Simulation summary

DFT-r2SCAN predicts that LaIrZn [P-6m2] has a volume of 22 Å³/atom.

DFT-r2SCAN gives trigonal TlLiO2 [P3m1] a volume of 13 Å³/atom.

r2SCAN+SOC predicts that tetragonal HfMo3CN3 [P4mm] has a volume of 11 Å³/atom.

PET-OMat-S+D3(BJ) (machine-learned potential) predicts that orthorhombic SbNS2Cl6 [Immm] (pressurized to 0.5 GPa) has a volume of 25 Å³/atom. In experiments on SbNS2Cl6 (Immm) at ambient pressure, the volume is 26.22 Å³/atom (diffraction).

DFT-PBEsol predicts that orthorhombic InLa3Mg2 [Cmmm] has a volume of 30 Å³/atom.

DFT-PBEsol predicts that tetragonal Al3Rh2Nb [P4/mmm] (-2% equibiaxial strain in (001)) has a volume of 14 Å³/atom.

DFT-PBEsol gives monoclinic Cu8RhNi [P2/m] a volume of 11 Å³/atom.

DFT (LDA) predicts that orthorhombic MgCdSTe [Pmm2] has a volume of 28 Å³/atom.